First-principles data

crystal  symmetry  theory  atomic volume [Å^3/atom]  lab value
rhombohedral potassium bifluoride (KHF2)  R-3m  SevenNet-l3i5 (machine-learned potential)  17.7  KHF2 (I4/mcm): volume 13.68 Å³/atom (diffraction)